DFT results

PET-MAD-S 1.6 (machine-learned potential) predicts that Cu3TaAs2I2 (space group Cmm2) (at 6 GPa) has a V/N of 22 Å3/atom.
HSE06@PBE gives Ba2ZrPbO6 (barium zirconium lead oxide) (space group Fm-3m) (+2% biaxial strain in the (111) plane) a calculated energy band gap of 3.7 eV.
PET-OMAD-S+D3(BJ) (machine-learned potential) predicts that PtSn2Nb2S10 (platinum tin niobium sulfide) (space group Cm) has an incompressibility of 46 GPa.
DFT-PBEsol gives CdHgSe2 (cadmium mercury selenide) (space group P-4m2) (+1% biaxial strain in the (001) plane) (remark: without LO-TO splitting) a top zone-centre optical mode of 181 cm^-1.
DFT-PBEsol predicts that TiVCN (space group P4/mmm) has a D(E) averaged from about 0.2 eV below to about 0.2 eV above E_F of 0.502 states/eV per atom, a ⟨v_F⟩ of 4.947 10⁵ m/s, a Voigt–Reuss–Hill shear modulus of 216.2 GPa, a VRH Young's modulus of 526.1 GPa, a second-order elastic constant C11 of 606.7 GPa and a second-order elastic constant C12 of 224.6 GPa.
DFT-PBEsol gives Sc2GeSiO7 (space group Cm) (+3% biaxial strain in the (001) plane) a cell parameter a of 6.672 Å, a lattice parameter b of 8.871 Å, a unit-cell edge length c of 4.698 Å, a ρ_calc of 3.720 g cm⁻³, a mean nearest-neighbour distance of 1.762 Å and a shortest Ge–neighbor distance in the first coordination shell of 1.741 Å.
PBE+D3(BJ) gives Sb2STe2 (space group C2/m) (+0.75% shear strain between [010] and [100]) a mean nearest-neighbour distance of 2.819 Å, a shortest Sb–neighbor distance in the first coordination shell of 2.641 Å and a longest center-to-vertex distance in the Sb coordination polyhedron of 3.158 Å.
DFT-PBEsol predicts that K2BiCPO7 (space group P21/m) (+1.5% uniaxial strain along [100]) (remark: doubtful) has a harmonic mean of the directional hole effective masses of 1.469 m_0.
DFT-PBEsol predicts that ZrTaSe2Te2 (space group P2/m) has an incompressibility of 30 GPa.
DFT-PBEsol predicts that the Pd-Ni compound PdNi (space group Pm-3m) (remark: doubtful) has a total magnetic moment per atom of 0.5 μB per atom.
DFT-PBE gives ZrTi2Cr2N5 (zirconium titanium chromium nitride) (space group R3m) a cell parameter a of 3.061 Å, a unit-cell edge length c of 36.14 Å, a ρ_calc of 6.135 g cm⁻³, a mean nearest-neighbour distance of 2.119 Å, a shortest Cr–neighbor distance in the first coordination shell of 2.085 Å and a longest center-to-vertex distance in the Cr coordination polyhedron of 2.104 Å.
DFT-r2SCAN gives ZrSn3C4 (zirconium tin carbide) (space group P-43m) a lowest q = 0 optical phonon frequency ν_opt (minus sign if imaginary) of 131.4 cm^-1 and a mean electronic dielectric constant ε_∞ of 10.14.
rev-vdW-DF2 predicts that ZrSi2C2Sn (space group P3m1) has a formation enthalpy of 0.1 eV atom⁻¹.
DFT-PBEsol gives ScTaB2 (space group Pmn21) (+1.5% uniaxial strain along [010]) a cell parameter a of 3.128 Å, a lattice parameter b of 6.527 Å, a unit-cell edge length c of 4.687 Å, a ρ_calc of 8.590 g cm⁻³, a mean nearest-neighbour distance of 2.143 Å and a shortest Ta–neighbor distance in the first coordination shell of 2.391 Å.
PET-MAD-S 1.6 (machine-learned potential) gives K2HgAs (potassium mercury arsenide) (space group P63/mmc) a Voigt–Reuss–Hill shear modulus of 5.45 GPa, a VRH Young's modulus of 14.98 GPa, a second-order elastic constant C11 of 31.45 GPa, a second-order elastic constant C12 of 29.27 GPa, a second-order elastic constant C13 of 6.63 GPa and a second-order elastic constant C33 of 33.65 GPa.
DFT-PBEsol gives TaVO5 (tantalum vanadium oxide) (space group P21/m) (-3% biaxial strain in the (010) plane) a V/N of 12 Å3/atom. Experimentally, unstrained TaVO5 (Pnma) has a volume of 16.19 Å³/atom (diffraction).
DFT-PBEsol gives a sheet of MoSSe an average in-plane Young's modulus of the sheet of 119.2 N/m.
DFT-PBEsol gives Nb5Al2C3 (niobium aluminum carbide) (space group R-3m) (+2.25% biaxial strain in the (0001) plane, other dimensions held) a mean nearest-neighbour distance of 2.334 Å, a shortest C–neighbor distance in the first coordination shell of 2.182 Å and a longest center-to-vertex distance in the C coordination polyhedron of 2.251 Å.
DFT-PBE predicts that a 2D sheet of InS (indium sulfide) (on the lattice of InSe) has a lowest q = 0 optical phonon frequency ν_opt (minus sign if imaginary) of 42.12 cm^-1.
DFT-PBEsol gives LiNaO (space group P4/nmm) (-0.8% biaxial strain in the (001) plane) (remark: without LO-TO splitting) a top zone-centre optical mode of 594 cm^-1.
PBEsol+D3(BJ) gives MgSeO4 (space group Cmcm) (+1.5% biaxial strain in the (001) plane) an energy difference ΔE with respect to the unstrained lattice of 2.756 meV/atom and a direction-averaged in-plane stress σ_ip (positive for tension) of 2.430 GPa.
SevenNet-0 (machine-learned potential) gives the Ni-Ag-In compound NiAgIn4 (space group I422) a second-order elastic constant C11 of 65.10 GPa, a second-order elastic constant C12 of 56.77 GPa, a second-order elastic constant C13 of 50.45 GPa, a second-order elastic constant C33 of 70.15 GPa and a second-order elastic constant C44 of -1.49 GPa.
DFT-PBE gives VTaC2 (vanadium tantalum carbide) (space group P2/m) a D(E) averaged from about 0.4 eV below to about 0.4 eV above E_F of 0.472 states/eV per atom.
DFT-PBEsol gives TaNb2P3 (space group Imm2) (+2.25% shear strain between [010] and [100]) a mean nearest-neighbour distance of 2.498 Å, a shortest P–neighbor distance in the first coordination shell of 2.496 Å and a longest center-to-vertex distance in the P coordination polyhedron of 2.550 Å.